First-principles data

Crystal; Symmetry; Case; Functional; Remark; Result; expt.
monoclinic nickel diphosphide; -; -; GGA-PBEsol; -; "a-axis lattice constant 6.313 Å; unit-cell edge length b 5.568 Å; lattice parameter c 5.579 Å; crystal density 4.705 g/cc; mean nearest-neighbour distance 2.179 Å; β (conventional cell) 119.7 deg"; a = 6.374, b = 5.616, c = 5.629 Å (single crystal, 100 K, single-crystal X-ray diffraction, on the paper's own axes), density 4.576 g/cm³ (x-ray)
Pt5Ba; P6/mmm; (0001) biaxial strain, ε∥ = +1.5%, ε⊥ = 0; GGA-PBE; -; "electronic density of states near the Fermi level (within about 0.2 eV) 0.697 states/eV per atom; elastic strain energy 7.496 meV atom⁻¹; average in-plane normal stress (+ tensile, − compressive) 4.068 GPa"; -
pyrochlore lead pyrotantalate; Fd-3m; at 6 GPa; r²SCAN; -; effective mass of electrons 0.93 mₑ; -
CdSnO3; Cm; -; MACE-MPA-0 (machine-learned potential); -; bulk modulus K 132 GPa; CdSnO3 (phase not stated): bulk modulus 185 GPa
antifluorite sodium selenide; Fm-3m; (110)-plane biaxial strain: +1%; LDA; -; effective mass of electrons 0.22 mₑ; -
hafnium mononitride; P63/mmc; under uniaxial strain of +1.2% in the [0001] direction; r²SCAN; doubtful; mean Fermi velocity ⟨vF⟩ 5.133 10⁵ m/s; -
Bi3Ni2O7; Cmc21; -; PBE+U; -; "a-axis lattice constant 19.76 Å; unit-cell edge length b 5.761 Å; lattice parameter c 5.788 Å"; -
awaruite (Ni3Fe); -; -; GGA-PBE; -; volume per atom 11.2 Å3/atom; volume 11.14 Å³/atom (diffraction)
CaF2-type nickel disilicide; -; (001)-plane biaxial strain: +1.5%; r²SCAN; -; "electronic density of states near the Fermi level (within about 0.2 eV) 0.273 states/eV per atom; mean Fermi velocity ⟨vF⟩ 6.706 10⁵ m/s; elastic strain energy 2.587 meV atom⁻¹; average in-plane normal stress (+ tensile, − compressive) 1.946 GPa"; -
Sn3ZrSe8; R-3m; -; GGA-PBEsol; -; "crystal density 5.707 g/cc; mean nearest-neighbour distance 2.700 Å; a-axis lattice constant 7.651 Å; lattice parameter c 18.59 Å; mean bond length between the Se site and its 3 nearest neighbours 2.714 Å"; -
rock-salt scandium mononitride; Fm-3m; (001)-plane biaxial strain: +4.5%; SevenNet-0 (machine-learned potential); -; "elastic strain energy 43.44 meV atom⁻¹; average in-plane normal stress (+ tensile, − compressive) 13.35 GPa"; -
Ni2Pt3Co5; P4/mmm; -; rSCAN; -; "electronic density of states near the Fermi level (within about 0.2 eV) 0.976 states/eV per atom; spin polarization ratio near the Fermi energy -68.63 %; maximum local spin moment 2.069 Bohr magnetons"; -
Al4GaAs4P; R3m; -; GGA-PBEsol; -; volume per atom 22.3 Å3/atom; -
ZrSr2N2F2; I4/mmm; at 10 GPa; GGA-PBE; -; calculated electronic band gap 0.85 eV; -
ReTiSe4; P-6m2; at 1.5 GPa; rev-vdW-DF2; -; "a-axis lattice constant 3.401 Å; lattice parameter c 12.19 Å; crystal density 7.479 g/cc; mean nearest-neighbour distance 2.538 Å"; -
TiCO4; P63mc; -; GGA-PBEsol; -; heat of formation -2.06 eV atom⁻¹; -
Nb2Si3C5; R3m; -; GGA-PBE; -; volume per atom 12.0 Å3/atom; -
Fe2CoGa; Fm-3m; -; GGA-PBEsol; -; magnetic moment 1.41 μB per atom; saturation moment per atom 1.27 μB (L2_1)
scandium aluminate; Cm; -; GGA-PBEsol; doubtful; harmonic mean of the directional hole effective masses 3.211 mₑ; -
iron(II) tantalate; P42/mnm; -; r²SCAN; -; magnetic moment 0.44 μB per atom; -
InPGe; P63/mmc; -; PBE+D3; -; volume per atom 22.4 Å3/atom; -
ZrSc2As2S2; Pmmm; (010)-plane biaxial strain: +1.5%; GGA-PBEsol; -; "electronic density of states near the Fermi level (within about 0.2 eV) 0.399 states/eV per atom; elastic strain energy 6.719 meV atom⁻¹; average in-plane normal stress (+ tensile, − compressive) 3.442 GPa"; -
AuFeOSe; Cmme; -; LDA; -; magnetic moment 0.00 μB per atom; -
B2 RhMn; -; (001)-plane biaxial strain: -1%; GGA-PBE; -; "electronic density of states near the Fermi level (within about 0.2 eV) 0.758 states/eV per atom; spin polarization ratio near the Fermi energy 76.51 %; maximum local spin moment 3.385 Bohr magnetons; elastic strain energy 2.373 meV atom⁻¹; average in-plane normal stress (+ tensile, − compressive) -2.523 GPa"; unstrained RhMn (tetragonal CuAu (L1_0) type, P4/mmm): ordered moment 2.3 μB (for Mn, 77 K, neutron diffraction)
SiPSe3; C2/m; -; rev-vdW-DF2; -; volume per atom 23.2 Å3/atom; -
FeRbTe2; C2/c; at the lattice parameters of KFeTe2; MS2; -; magnetic moment 0.00 μB per atom; -
magnesium tin nitride; P3m1; -; vdW-DF-C09; -; bulk modulus K 112 GPa; -
CdAs2O6; P-31m; -; vdW-DF; -; volume per atom 12.3 Å3/atom; volume 10.91 Å³/atom (293 K, diffraction)
CGeSi4; Imm2; uniaxial [100] strain of +3%, laterally clamped; GGA-PBEsol; -; "electronic density of states near the Fermi level (within about 0.2 eV) 0.097 states/eV per atom; uniaxial stress (tension positive) 5.323 GPa"; -
NiPdIrFe; Pmmm; -; MACE-MPA-0 (machine-learned potential); without LO-TO splitting; highest Γ-point phonon frequency 217 1/cm; -
lanthanum tantalate; Cmc21; (001)-plane biaxial strain: +1%; LDA; -; effective mass of electrons 1.06 mₑ; -
CuAg6Co5; P3m1; (10-10)-plane biaxial strain: -3.6%; GGA-PBE; -; magnetic moment 0.72 μB per atom; -